C8H6EuNO8 (P-1): theory against experiment

Volume: calculated: r2SCAN+rVV10 10.64 Å³/atom | experiment: 11.24 Å³/atom (93 K, diffraction)